With RPBE, we obtain for a (017)-oriented surface of orthorhombic Y₃Ni₄P₄ (Immm, No. 71) (remark: on (017), next to Ni and Y) an E_ads(dissociated NH₃, adjacent fragments, RPBE) of -1.61 eV. With r²SCAN+D4, we obtain for a (001)-oriented surface of monoclinic ordered Zr₀.₅Ti₀.₅Te₂ (P2/m, No. 10) a vacuum work function of 5.02 eV. With HSEsol, we obtain for forsterite (magnesium orthosilicate) a V/N of 10.1 Å³ per atom. Experimentally, it has a volume of 10.34 Å³/atom (diffraction). Calculations on monoclinic NaAlTi₃O₈ (Cm, No. 8) with r2SCAN yield a crystallographic density Dx of 3.82 g/cm3, a ΔE vs. competing phases of 3 meV atom⁻¹ and an E_coh per atom of 6.37 eV/atom. Calculations on BaLa2ZnO5 (I4/mcm) with G0W0 from r²SCAN, before the exciton yield a computed G₀W₀ quasiparticle gap (excitonic effects neglected) of 5.36 eV. Calculations on a (010)-oriented surface of barium tungstate-II with the study of adsorption in HSE06+D4 (starting from r²SCAN's structures) yield a ΔE_ads(OH) at the HSE06-D4 level of 1.88 eV. With r2SCAN, we obtain for hexagonal YNi₄In₆ (P-6m2, No. 187) a formation enthalpy of -0.24 eV/atom. Calculations on orthorhombic Mg₂ZnTe₃ (Cmc2₁, No. 36) with G0W0 from r²SCAN yield a computed G₀W₀ quasiparticle band gap of 3.63 eV. Calculations on monoclinic calcium gallate with HSE06 yield a computed Eg (direct) of 4.88 eV and a computed SOC-corrected band gap of 4.88 eV. With r²SCAN+rVV10, we obtain for B2 ScPt (Pm-3m) a magnetic moment of 0.00 μ_B/atom. Calculations on tetragonal ZnGeTeO₆ (P4₂nm, No. 102) with r²SCAN+rVV10 yield a V/N of 10.3 Å³ per atom. Calculations on LaHf3N5 (Cmcm) with r2SCAN yield a magnetic moment of 0.00 μ_B/atom. Calculations on cryolite-type Na₃ScCl₆ with r²SCAN+rVV10 yield a STH level depth of 2.69 eV and a self-trapping energy for holes of 1.045 eV. With r²SCAN+D4, we obtain for orthorhombic arsenic monoselenide (Pbcn, No. 60) a compression modulus of 22 GPa. With r²SCAN (on a learned potential's structures, which DFT didn't relax again where its forces were small, with any size correction from that potential's own relaxations), we obtain for orthorhombic calcium orthostannate (Pbam, No. 55) a lowest energy barrier for long-range migration of interstitial Cu of 0.519 eV. Calculations on a (010)-oriented surface of orthorhombic Cu₂CdGeSe₂S₂ (Pmn2₁, No. 31) with r2SCAN yield a specific surface energy of 0.19 J/m2.